With DFT-PBE, we obtain for Cs2SrPbCl6 (space group P4/mmm) a calculated density of 3.413 g/cm³, an average nearest-neighbor distance of 3.099 Å, an a-axis length of 5.726 Å, a length of lattice vector c of 11.47 Å and an average distance from the Sr site to its 6 nearest neighbors of 2.864 Å.

Calculations on Nb7Co6 (space group R-3m) (+4.5% biaxial strain in the (0001) plane, other dimensions held) with PET-MAD-S 1.6 (machine-learned potential) yield an E_strained − E_unstrained of 76.45 meV atom⁻¹ and a mean in-plane normal stress in the tension-positive convention of 18.28 GPa.

With DFT-PBE, we obtain for MgS (magnesium sulfide) (space group P3m1) (under biaxial strain of -1% in the (0001) plane) a lattice strain Δd/d0 of the (0001) planes of 0.789 %.

Calculations on WNb2Mo3Co7 (space group R3m) (+0.75% biaxial strain in the (11-20) plane) with DFT-PBEsol yield a calculated E_gap of 0.0 eV.

With r2SCAN+rVV10, we obtain for VTeF2 (space group P4/mmm) (remark: not the ground state) a density of states within about 0.2 eV of the Fermi energy of 0.604 states/eV per atom, a Fermi-surface average of vF of 3.523 10⁵ m/s, a spin polarization near the Fermi level of 54.33 % and a largest on-site spin moment of 1.995 μ_B.

Calculations on Sn3SiO8 (space group Cmmm) (at 15 GPa) with AM05 yield a calculated minimum direct band gap of 1.754 eV.

Calculations on α-tin (space group Fd-3m) (-1.5% strain applied along the [111] axis) with DFT-PBE yield a density of states within about 0.2 eV of the Fermi energy of 0.058 states/eV per atom.

With DFT (LDA), we obtain for ordered CdS0.8Se0.2 (space group Imm2) (remark: doubtful: it includes the strain energy of another functional's geometry) a formation energy of -0.6 eV per atom.

Calculations on AlB2N2P (space group P3m1) with MACE-MPA-0 (machine-learned potential) yield a c44 of 87.16 GPa, a Poisson's ratio (Voigt–Reuss–Hill average) of 0.296, a Vickers hardness predicted by an empirical model of 13.90 GPa, a vL (polycrystal) of 10.01 km/s, a polycrystalline transverse sound velocity of 5.390 km/s and a Debye temperature derived from elastic moduli of 848.9 K.

With DFT-PBEsol, we obtain for cubic perovskite strontium stannate (at the lattice parameters of CaSnO3) a calculated E_gap of 1.7 eV. As measured, unstrained SrSnO3 (Pnma) has a band gap of 4.1 eV.

Calculations on KCoV2O7 (space group P2/c) with PBE+U yield a largest on-site spin moment of 0.000 μ_B.

With DFT-PBEsol, we obtain for Mg2Pb (space group Fm-3m) (+3% uniaxial strain along [001]) an atomic volume of 27 Å³ per atom. When unstrained Mg2Pb (Fm-3m) is measured, the volume is 26.62 Å³/atom (diffraction).

Calculations on ordered Ga0.125Al0.875P (space group Pm) (-2% strain applied along the [010] axis) with DFT-r2SCAN yield a static relative permittivity of 10.

Calculations on MgB2Br8 (space group P-3m1) (pressure: 2 GPa) with HSE06@PBE yield a calculated E_gap of 2.6 eV.

With DFT (LDA), we obtain for Föppl-structure lithium peroxide (under biaxial strain of -0.75% in the (0001) plane) (remark: doubtful) a hole conductivity effective mass (directional harmonic mean) of 2.712 m0.

With CHGNet 0.3.0 (machine-learned potential), we obtain for t-zirconia (+1% strain applied along the [001] axis) a frequency of the lowest Γ-point optical mode (negative values denote imaginary frequencies) of 110.4 cm^-1.

With DFT-r2SCAN, we obtain for Cd2ZnO3 (space group Imm2) an atomic volume of 15 Å³ per atom.

With r2SCAN+D3(BJ), we obtain for rock-salt CdS (space group Fm-3m) a Debye temperature derived from elastic moduli of 319.2 K. Measurements on CdS (P63mc) find a Debye temperature of 215 K (from elastic constants, low-temperature limit, T = 0).

Calculations on Mg2TiSn3O10 (space group Cm) (under biaxial strain of +2.25% in the (001) plane) with DFT (LDA) yield an atomic volume of 13 Å³ per atom.

Calculations on TlBiSSe (space group P4/mmm) with SevenNet-l3i5 (machine-learned potential) (remark: without LO-TO splitting) yield an ω_max(Γ) of 138 cm^-1.

Calculations on Be2SbTaAs4 (space group Pmm2) with MS2 yield a density of states within about 0.2 eV of the Fermi energy of 0.418 states/eV per atom.

With DFT-PBEsol, we obtain for InBi (indium bismuthide) (space group Immm) (-1% strain applied along the [100] axis) a density of states within about 0.2 eV of the Fermi energy of 0.448 states/eV per atom, a Fermi-surface average of vF of 11.65 10⁵ m/s and a uniaxial tensile stress (negative in compression) of -1.050 GPa.

With AM05, we obtain for LaLuO3 (space group P3m1) (-1.6% uniaxial strain along [0001]) an atomic volume of 14 Å³ per atom.

Calculations on MnFe2Ni3 (space group P4/mmm) (under biaxial strain of +1% in the (001) plane) with DFT-PBE yield a magnetization M of 1.7 μ_B/atom.